DFT results

We ran DFT (LDA) on NbSSe in P6̄m2 (+1.5% uniaxial strain along [0001]) (remark: doubtful) and found that its electronic DOS in a window of about ±0.4 eV centered on the Fermi energy is 0.701 states/eV per atom.

We ran DFT-PBEsol on Ca₃Hf₃Cd₂C₂ in P4̄m2 and found that its cell volume per atom is 20.6 Å^3/atom.

When Mo₄CoPtNi₂ in P4/mmm is calculated with DFT-PBE (remark: doubtful: it includes the strain energy of another functional's geometry), the formation energy per atom is -0.06 eV atom⁻¹.

When Ga₃AlO₆ in R3 (-2.4% uniaxial strain along [1-100]) is calculated with optB88-vdW, the theoretical band-gap energy is 3.39 eV. When Al0.5Ga1.5O3 (alloy, monoclinic beta, C2/m) is measured, the band gap is 5.15 eV (film, XPS energy loss onset).

We ran DFT-PBEsol on ZnGeCSe in I212121 and found that its cell length a is 4.911 Å, its b-axis length is 5.096 Å, its length of lattice vector c is 10.60 Å, its crystal density is 5.736 g/cc, its nearest-neighbor distance averaged over all atoms is 2.097 Å and its d_min(Ge–first shell) is 1.952 Å.

We ran BLYP on RhCuAl₂ in P4mm (+2% biaxial strain in the (001) plane) and found that its cell volume per atom is 15.2 Å^3/atom.

We ran PET-MAD-S 1.6 (machine-learned potential) on WMoN2 in C2/m (remark: without LO-TO splitting) and found that its highest optical phonon frequency at Γ is 634 cm^-1.

When Zr₃PtS₈ in R3̄m (-2% biaxial strain in the (11-20) plane) is calculated with DFT-PBE (remark: doubtful), the conduction-band effective mass is 0.44 m_0.

We ran PET-OMAD-S (machine-learned potential) on BaSrTi2O6 in P4/mmm and found that its cell volume per atom is 12.2 Å^3/atom.

We ran DFT-PBE on elemental bismuth-V and found that its bulk modulus B0 is 53 GPa. When Bi (R-3m) is measured, the bulk modulus is 31.6 GPa.

When Y4ZnAs4O in P-43m is calculated with SevenNet-0 (machine-learned potential), the cell volume per atom is 22.7 Å^3/atom.

We ran DFT-r2SCAN on Na₃LiZn₂S₄ in Imm2 (+0.8% uniaxial strain along [100]) (remark: doubtful) and found that its harmonic average of the effective mass of holes over crystal directions is 1.202 m_0.

When Ba₂ZrTiO₆ in P4/mmm (-1.5% uniaxial strain along [110]) is calculated with DFT-PBEsol (remark: doubtful), the conduction-band effective mass is 0.66 m_0.

We ran r2SCAN+D3(BJ) on BiSbTe₃ in R3m and found that its lowest optical-branch frequency at the BZ center (negative for an imaginary mode) is 42.98 cm^-1.

When Hf4SSe7 in P3m1 is calculated with rSCAN (remark: doubtful: it includes the strain energy of another functional's geometry), the formation energy per atom is -1.59 eV atom⁻¹.

We ran DFT-PBEsol on Mg₆ZnO₇ in R3̄m (remark: doubtful: it includes the strain energy of another functional's geometry) and found that its formation energy per atom is -2.61 eV atom⁻¹.

When Sr₂ZrSnO₆ in C2/m (+0.75% biaxial strain in the (001) plane) is calculated with DFT-PBE, the d_max from Sn to its first coordination shell is 2.097 Å and the strain component in the direction normal to (001) is -0.548 %.

We ran EAM (force field) on FePdNiPt in P4/mmm (+1.2% biaxial strain in the (001) plane) and found that its energy difference ΔE with respect to the unstrained lattice is 1.568 meV per atom and its mean in-plane stress σ∥ (positive = tensile) is 1.482 GPa.

When Tl6GaSb in P-6m2 is calculated with DFT-PBE, the crystal density is 9.652 g/cc, the nearest-neighbor distance averaged over all atoms is 3.326 Å, the cell length a is 7.325 Å, the length of lattice vector c is 5.249 Å and the average of the 12 shortest interatomic distances from the Tl site is 3.525 Å.

We ran DFT-r2SCAN on FeCoNi in I4mm and found that its electronic DOS in a window of about ±0.2 eV centered on the Fermi energy is 0.801 states/eV per atom, its average band velocity magnitude at EF is 3.262 10⁵ m/s, its spin polarization near the Fermi level is -69.16 % and its largest local spin magnetic moment μ_spin is 2.821 μB.

When hafnium zirconate in P4̄m2 (at 3 GPa) is calculated with HSE06@PBE, the theoretical band-gap energy is 6.29 eV.

We ran GW (G0W0@PBE) on Ge₂CO₂ in I4̄m2 and found that its theoretical minimum direct energy gap is 2.831 eV.

When WTeMo₂O₁₂ in Cm (-1.5% biaxial strain in the (001) plane) is calculated with GLLB-SC, the theoretical minimum direct energy gap is 2.602 eV.

When YPtSb in F-43m (+2% biaxial strain in the (001) plane, other dimensions held) is calculated with PET-OMat-S (machine-learned potential), the energy difference ΔE with respect to the unstrained lattice is 13.12 meV per atom and the mean in-plane stress σ∥ (positive = tensile) is 4.112 GPa.